## YCd4AsO4 (space group P4/mmm)
PBE results
bulk elastic modulus: 82 GPa

## half-Heusler LiZnP
rSCAN results
bulk elastic modulus: 71 GPa

## CSi2O6 (space group C2)
PBE results
bulk elastic modulus: 81 GPa

## YAlO3 (space group R32)
r2SCAN results
bulk elastic modulus: 188 GPa
expt.: YAlO3 (GdFeO3-type perovskite, Pnma): bulk modulus 192 GPa (isothermal, from high-pressure compression)

## HgSnCO (space group R3m)
PBE results
bulk elastic modulus: 98 GPa

## cubic BaSnO3 (space group Pm-3m)
PBE results
bulk elastic modulus: 134 GPa
expt.: bulk modulus 145.8 GPa (polycrystal, 95% dense, ultrasonic pulse-echo)

## Sn2CGe (space group Pmm2)
PBEsol results
bulk elastic modulus: 73 GPa

## cubic SrZrO3
PBEsol results
bulk elastic modulus: 165 GPa
expt.: SrZrO3 (Pnma): bulk modulus 157 GPa (powder, quoted from McKnight et al. and Knight and Bull)

## rock-salt PbTe (space group Fm-3m)
MS2 results
bulk elastic modulus: 44 GPa
expt.: bulk modulus 40.1 GPa

## L12 Pt3Al, on the lattice of Pt3In
PBEsol results
bulk elastic modulus: 153 GPa

## BaMgSi (space group P4/nmm)
PBEsol results
bulk elastic modulus: 37 GPa

## In3PAs2 (space group P3m1)
PBE results
bulk elastic modulus: 52 GPa

## NiAuSn8 (space group C222)
MACE-MPA-0 (machine-learned potential) results
bulk elastic modulus: 54 GPa

## Sn3SiO8 (space group C2)
SevenNet-l3i5 (machine-learned potential) results
bulk elastic modulus: 105 GPa

## Ge2Si (space group Pmn21)
PBE results
bulk elastic modulus: 68 GPa

## In3GaP4 (space group P-43m)
AM05 results
bulk elastic modulus: 68 GPa

## TiSiO4 (space group Cmmm)
PBEsol results
bulk elastic modulus: 257 GPa

## WC-type MoC
SevenNet-0 (machine-learned potential) results
bulk elastic modulus: 352 GPa

## Li2Cr2CS (space group P4mm)
MACE-MPA-0 (machine-learned potential) results
bulk elastic modulus: 54 GPa

## SrY2Si2 (space group P4mm)
PET-OMat-S (machine-learned potential) results
bulk elastic modulus: 29 GPa

## Mn2Fe3 (space group Fmmm)
MACE-MPA-0 (machine-learned potential) results
bulk elastic modulus: 102 GPa
expt.: Mn2Fe3 (alloy, Fm-3m): bulk modulus 123 GPa (293 K, ultrasonic pulse-echo overlap)

## Sc6Al2CN (space group Fm-3m)
PBE results
bulk elastic modulus: 105 GPa

## Pb2TiHfO6 (space group P4/mmm)
SevenNet-0 (machine-learned potential) results
bulk elastic modulus: 171 GPa

## Hf2TiCN2 (space group P-3m1)
SevenNet-0 (machine-learned potential) results
bulk elastic modulus: 306 GPa

## Sc2GaAlO6 (space group P-6m2)
SevenNet-l3i5 (machine-learned potential) results
bulk elastic modulus: 186 GPa

## MoRu (space group P4/mmm)
PET-OMat-S (machine-learned potential) results
bulk elastic modulus: 261 GPa

## Sn2GeSiO8 (space group Cmm2)
rigid-ion Morse (force field) results
bulk elastic modulus: 248 GPa

## BaSr2Ti3O9 (space group Cmmm)
rigid-ion Morse (force field) results
bulk elastic modulus: 166 GPa

## AuPd3 (space group Pm-3m), on the lattice of AuAg3
PET-OMAD-S (machine-learned potential) results
bulk elastic modulus: 115 GPa

## InAlO2 (space group P63/mmc)
MACE-MPA-0 (machine-learned potential) results
bulk elastic modulus: 135 GPa

## BeZn3S4 (space group P3m1)
PET-OMAD-S (machine-learned potential) results
bulk elastic modulus: 79 GPa

## Ga2TeSe (space group P-6m2)
PBEsol+D3 results
bulk elastic modulus: 34 GPa